DFT results

## Ge1 Si3 Ti3 Zr1 in Pm
GGA-PBEsol results
formation energy per atom: -0.83 eV per atom

## Ba4PbSn5O15 in P4/mmm, +4.5% shear strain between [100] and [001]
r²SCAN results
electron effective mass: 0.22 m0

## ordered NbAs0.5P0.5 in Imm2
GGA-PBE results
mean atomic volume: 16.8 A^3/atom

## Hf2 O6 Sn1 Sr1 in P4/mmm
MACE-MPA-0 (machine-learned potential) results
C44: 48.74 GPa
polycrystalline Poisson's ratio ν (Hill average): 0.305
aggregate compressional wave velocity V_P: 5.885 km/s
isotropic aggregate V_S: 3.118 km/s
elastic Debye temperature θ_D: 428.5 K

## tetragonal perovskite PbTiO3
GGA-PBE results
cell parameter a: 3.842 Å
length of lattice vector c: 4.760 Å
crystallographic density D_x: 7.163 g/cm³
avg. NN distance r_NN: 1.993 Å
min. Ti–1NN distance: 1.747 Å
maximum distance from Ti to its first-shell neighbors: 1.747 Å
measured: a = 3.896, c = 4.144 Å (tetragonal perovskite, 298 K), density = 7.999 g/cm³ (tetragonal, single crystal)

## α-Si3N4, -0.5% biaxial strain in the (11-20) plane
GFN1-xTB (tight binding) results
remark: doubtful
directionally averaged hole effective mass (harmonic mean): 2.453 m0

## β-MnO2 in P42/mnm, -1% biaxial strain in the (100) plane
MACE-MPA-0 (machine-learned potential) results
mean atomic volume: 9.7 A^3/atom
measured: unstrained MnO2 (P42/mnm): volume = 9.24 Å³/atom (diffraction)

## Al2 S1 Se3 Tl2 in P3m1, -0.8% uniaxial strain along [1-100]
HSE results
theoretical band gap: 1.34 eV

## Al2 As3 Ga1 in P3m1
GGA-PBEsol results
remark: doubtful
mean electronic dielectric constant ε_∞: 10.82

## Ga4Sn3Ge in I-42m
PET-OMAD-S (machine-learned potential) results
lowest q = 0 optical phonon frequency ν_opt (minus sign if imaginary): 33.38 1/cm

## Ag1 Fe1 In1 Pd1 in F-43m
GGA-PBE results
DOS(E_F): 0.627 states/eV per atom
average band velocity magnitude at E_F: 4.440 10⁵ m/s
spin polarisation near the Fermi level: -45.55 %
maximum local spin moment: 2.955 μ_B

## ordered V3Sn0.5Ge0.5 in Pm-3, +1.5% biaxial strain in the (001) plane
GGA-PBE results
crystallographic density D_x: 7.047 g/cm³
avg. NN distance r_NN: 2.422 Å
min. V–1NN distance: 2.289 Å
maximum distance from V to its first-shell neighbors: 3.027 Å
lattice strain Δd/d_0 of the (001) planes: -1.402 %

## Sb1 Te4 in P4/mcc
GGA-PBEsol results
crystallographic density D_x: 6.753 g/cm³
avg. NN distance r_NN: 2.931 Å
cell parameter a: 6.366 Å
length of lattice vector c: 7.671 Å
mean bond length between the Sb site and its 8 nearest neighbours: 3.194 Å

## Be4EuZn4Al4 in C2/m
PBE+U results
formation energy per atom: 0.09 eV per atom

## Li2 Pd1 in R3m
rev-vdW-DF2 results
formation energy per atom: -0.24 eV per atom

## Nb2 O5 Rb1 in Cmmm, -2.25% biaxial strain in the (001) plane
r²SCAN results
cell parameter a: 4.053 Å
unit cell dimension b: 12.24 Å
length of lattice vector c: 3.951 Å
crystallographic density D_x: 5.952 g/cm³
avg. NN distance r_NN: 2.088 Å
min. Nb–1NN distance: 1.956 Å